At the MACE-MPA-0+D3(BJ) (machine-learned potential) level, the strontium zirconium titanium oxide Sr2ZrTiO6 [I4/m, no. 87] shows a formation energy from the elements of -3.4 eV per atom.
At the r²SCAN+D4 level, Au1 C2 N2 Na1 [R-3, no. 148] shows a cell volume per atom of 17 Å^3/atom.
At the DFT-LDA level, Ge5 Si11 [Pm, no. 6] (remark: doubtful: the gap is so narrow that the bands may be crossed or inverted) shows a computed bandgap of 0.1 eV.
According to SevenNet-0 (machine-learned potential), alpha-SnO [P4/nmm] (remark: doubtful: it includes the strain energy of another functional's geometry) has an energy per atom referenced to the Pmn21 structure of -74.77 meV/atom.
According to DFT (PBE), the cadmium cobalt oxide CdCo5O6 [P3m1, no. 156] (P = 8 GPa) has a cell volume per atom of 12 Å^3/atom.
According to PBE+D3, SiO2 (silica) [Ima2, no. 46] (biaxial ε_∥ = +1.5%, (001) plane) (remark: doubtful) has a harmonic average of the effective mass of holes over crystal directions of 4.308 m₀.
According to rev-vdW-DF2, Nb1 O8 P1 Pb3 [R3m, no. 160] has a cell volume per atom of 15 Å^3/atom.
At the PET-OMat-S (machine-learned potential) level, a sheet of InS (indium monosulfide) shows a formation energy from the elements of -0.5 eV per atom.
According to optB88-vdW, the lithium copper hydride LiCuH2 [P63/mmc, no. 194] (remark: doubtful: it includes the strain energy of another functional's geometry) has a formation energy from the elements of 0.0 eV per atom.
According to HSE06 hybrid DFT, the lithium scandium cobalt selenide LiScCo4Se8 [F-43m, no. 216] has a computed direct band gap of 1.837 eV.
According to MACE-MPA-0 (machine-learned potential), cubic perovskite sodium antimonate has a compression modulus of 149 GPa.
In the lab, InSb (F-43m) shows a volume of 34.12 Å³/atom (diffraction). According to MACE-MPA-0 (machine-learned potential), wurtzite InSb [P63mc] has a cell volume per atom of 36 Å^3/atom.
According to PBE0@PBE, MgCdSTe [R3m] (+1% biaxial strain in the (11-20) plane) has a computed bandgap of 2.0 eV.
At the MACE-MPA-0 (machine-learned potential) level, intermetallic MnFe2Ru2Ni7 [Pmmm, no. 47] shows a lowest optical phonon frequency at Γ (imaginary shown as negative) of 99.86 cm^-1.
According to DFT (PBE), edgarbaileyite (Hg6Si2O7) (uniaxially strained by -0.5% along [010]) has a conduction-band effective mass of 0.48 m₀.
According to DFT (PBE), Cl1 H1 Li6 S2 [C2, no. 5] has a cell volume per atom of 17 Å^3/atom.